{"formula": "Ag2 Nb1 O6 Ta1", "sg": "No. 148", "xc": "DFT-PBEsol", "lattice constant a [Å]": 5.469, "lattice constant c [Å]": 13.82, "density [g/cm³]": 8.145, "mean distance to the nearest neighbour [Å]": 2.063, "shortest distance between two atoms [Å]": 1.990}
{"formula": "B1 Ga1 Sb2", "sg": "No. 160", "case": "Sb-site Si (next to 3 B and 1 Ga), 1 out of 14", "xc": "DFT-PBEsol", "lattice constant a [Å]": 3.926, "lattice constant c [Å]": 20.06, "mean distance from the doped site to its 4 nearest neighbours [Å]": 2.221, "change in volume per atom [%]": -2.982}
{"formula": "B2 Ru3 Y1", "sg": "No. 191", "xc": "DFT-PBEsol", "lattice constant a [Å]": 5.450, "lattice constant c [Å]": 2.998, "experimental value": "a = 5.483, c = 3.022 Å (295 K, powder X-ray diffraction)"}
{"formula": "Ga1 In1 N2", "sg": "No. 26", "xc": "DFT-PBEsol", "lattice constant a [Å]": 3.339, "lattice constant b [Å]": 5.844, "lattice constant c [Å]": 5.451}
{"formula": "FeCo6Pt", "sg": "P4/mmm", "xc": "DFT-PBEsol", "lattice constant a [Å]": 3.548, "lattice constant c [Å]": 7.087}
{"formula": "Cd1 H2 O2", "sg": "No. 164", "case": "with -1.6% equibiaxial strain parallel to (0001) in the ordered crystal's frame", "xc": "PBE+D3(BJ)", "lattice constant a [Å]": 3.496, "lattice constant c [Å]": 4.659, "experimental value": "unstrained Cd1 H2 O2 (CdI2 type, P-3m1): a = 3.48, c = 4.67 Å"}
{"formula": "Cd1 Te2 Zn1", "sg": "No. 156", "xc": "DFT-PBE", "lattice constant a [Å]": 4.496, "lattice constant c [Å]": 7.434}
{"formula": "6H-ZnS", "case": "S-site Br (site 3 of 3), 5.56% Br doping", "xc": "DFT-PBE", "lattice constant a [Å]": 3.886, "lattice constant c [Å]": 19.12, "mean distance from the doped site to its 4 nearest neighbours [Å]": 2.692, "change in volume per atom [%]": 3.209}
{"formula": "Ge3 Si1", "sg": "No. 31", "xc": "DFT-PBEsol", "lattice constant a [Å]": 3.947, "lattice constant b [Å]": 6.517, "lattice constant c [Å]": 6.832}
{"formula": "Nb1 Te4 W1", "sg": "No. 187", "case": "Te-site I (next to 3 W), 1 out of 16", "xc": "rev-vdW-DF2", "lattice constant a [Å]": 3.602, "lattice constant c [Å]": 13.82, "mean distance from the doped site to its 3 nearest neighbours [Å]": 2.773, "change in volume per atom [%]": -0.422}
{"formula": "N2 Ti1 Zr1", "sg": "No. 10", "case": "N-site O (next to 2 Ti and 4 Zr), 1 out of 16", "xc": "DFT-PBEsol", "lattice constant a [Å]": 5.374, "lattice constant b [Å]": 3.109, "lattice constant c [Å]": 10.31, "mean distance from the doped site to its 6 nearest neighbours [Å]": 2.293, "change in volume per atom [%]": 0.110}
{"formula": "Li1 Na1 Pd6", "sg": "No. 12", "case": "Pd-site Pt (next to 3 Li, 1 Na and 8 Pd), biaxial ε_∥ = +2% on (001) ≡ {101}_tet, 8.33% Pt", "xc": "DFT-PBEsol", "lattice constant a [Å]": 8.940, "lattice constant b [Å]": 3.932, "lattice constant c [Å]": 7.537, "mean distance from the doped site to its 12 nearest neighbours [Å]": 2.740, "change in volume per atom [%]": 0.198}